DFT results

We ran LDA (VWN) on Ba2CdTeO6 in #148 and found that its calculated lowest direct bandgap is 1.107 eV. Measurements on Ba2CdTeO6 (I4/m) find a band gap of 3.3 eV (powder, diffuse reflectance).

When strontium monosilicide in #62 is calculated with hybrid DFT (HSE06), the density of electronic states g(E) within roughly 0.2 eV on either side of the Fermi level is 0.226 states/eV per atom.

We ran DFT-PBEsol on 3R delafossite YCuO2 ((11-20)-plane biaxial strain: +2%) and found that its mean atomic volume is 15 A^3/atom.

When Cs2YLuS4 in #164 (at the lattice parameters of Cs2LaLuS4) is calculated with DFT-PBEsol (remark: without LO-TO splitting), the highest Γ-point phonon frequency is 277 1/cm.

We ran DFT-PBEsol on Pt3Au in P-6m2 and found that its ab-plane ρ × λ is 4.751 10⁻¹⁶ Ω m² and its ρλ figure of merit for c-axis transport is 11.99 10⁻¹⁶ Ω m².

We ran vdW-DF3-opt1 on Mo2Si3C5 in #160 (uniaxial strain ∥ [0001]: -1.5%) and found that its density of electronic states g(E) within roughly 0.2 eV on either side of the Fermi level is 0.338 states/eV per atom, its total energy per atom referenced to zero strain is 3.433 meV atom⁻¹ and its longitudinal stress in uniaxial tension (+) or compression (−) is -6.279 GPa.

We ran MACE-MPA-0 (machine-learned potential) on CaCdAg4 in #216 and found that its bulk modulus K is 58 GPa.

We ran PBEsol+SOC on AgCoP in #129 and found that its magnetization M is 0.2 μ_B/atom.

When GaBN2 in #115 is calculated with DFT-PBEsol (remark: doubtful: two programs disagree under PBEsol), the average κL at 300 K is 88.47 W/(m K) and the c-axis component of the lattice thermal conductivity tensor at 300 K is 75.03 W/(m K).

When KYSTe in #160 is calculated with HISS (remark: without LO-TO splitting), the highest Γ-point phonon frequency is 247 1/cm.

We ran SCAN+rVV10 on Cu2CoSiSe4 in #121 and found that its maximum local spin moment is 2.256 Bohr magnetons.

When CaCu2 in #74 is calculated with MACE-MPA-0 (machine-learned potential), the formation energy per atom is -0.1 eV atom⁻¹.

When BaIn2 in #74 is calculated with DFT (r2SCAN) (remark: doubtful), the intrinsic resistivity at 300 K is 45 μΩ-cm.

We ran DFT-PBEsol on CsRbNiO2 in #63 and found that its harmonic mean of the directional hole effective masses is 1.493 mₑ, its shear modulus (VRH average) is 10.98 GPa, its modulus of elasticity (Hill average) is 28.94 GPa, its maximum phonon frequency at Γ (simulation cell) is 835.3 1/cm, its maximum local spin moment is 1.203 Bohr magnetons and its mixing enthalpy with respect to I4/mmm Cs2NiO2 and I4/mmm Rb2NiO2 is 6.331 meV atom⁻¹.

When NaCdIrH6 in #216 (under an applied pressure of 2.5 GPa) is calculated with HISS+SOC, the lowest Γ-point phonon frequency excluding acoustic modes (imaginary reported as negative) is 80.99 1/cm.

We ran optB88-vdW on TiTa2V3N6 in #156 (at the lattice parameters of TiTa2Nb3N6) and found that its magnetization M is 0.1 μ_B/atom.

We ran r2SCAN+SOC on Sn2GePb5 in #160 and found that its mean atomic volume is 38 A^3/atom.

When Ba2TaVN6 in Amm2 is calculated with LAK, the calculated energy gap is 0.3 eV.

We ran PET-OMat-S (machine-learned potential) on ScMgLa2 in #25 and found that its bulk modulus K is 27 GPa.

We ran SevenNet-l3i5 (machine-learned potential) on CuSc2O in R3m (remark: doubtful: it relaxed to a cell whose proportions differ from the given one's by over 8%) and found that its lowest Γ-point phonon frequency excluding acoustic modes (imaginary reported as negative) is 129.7 1/cm.

When Fe7Al2 in #164 ((0001) biaxial strain, ε∥ = +3.6%, ε⊥ = 0) is calculated with DFT-PBEsol, the calculated energy gap is 0.0 eV.

We ran MS-B86bl on LiNbTe2 in P63/mmc and found that its formation energy per atom is -0.7 eV atom⁻¹.

When AuScS2 in #166 is calculated with DFT (LDA), the me* is 0.35 mₑ.

When Y2Ni2Te in #187 ((0001)-plane biaxial strain: -2%) is calculated with DFT (r2SCAN), the unit cell dimension a is 3.944 Å, the unit-cell edge length c is 8.053 Å, the density is 6.473 g/cm³, the mean nearest-neighbor separation is 2.714 Å, the minimum distance from Te to its nearest neighbors is 3.150 Å and the longest Te bond length in the first coordination shell is 3.150 Å.

When IrCuAl4 in #166 is calculated with DFT-PBEsol, the bulk modulus K is 118 GPa.

When Nb3RuCN3 in #6 is calculated with hybrid DFT (HSE06), the density of electronic states g(E) within roughly 0.2 eV on either side of the Fermi level is 0.183 states/eV per atom.

We ran hybrid DFT (HSE06) on Ta5Ge in #65 and found that its lowest Γ-point phonon frequency excluding acoustic modes (imaginary reported as negative) is 50.77 1/cm.

When RbBrF2 in #194 is calculated with DFT (LDA), the single-crystal elastic constant C44 is -2.60 GPa.

When NiO2F2 in #2 is calculated with r2SCAN+rVV10 (remark: without LO-TO splitting), the highest Γ-point phonon frequency is 1251 1/cm.

When Y2In2AlN5 in #166 is calculated with DFT-PBEsol, the bulk modulus K is 183 GPa.

When ZrSnO4 in #65 is calculated with QSGW, the calculated lowest direct bandgap is 5.160 eV.

When CsCuTe in #194 is calculated with PET-OMat-S+D3(BJ) (machine-learned potential), the mean atomic volume is 33 A^3/atom.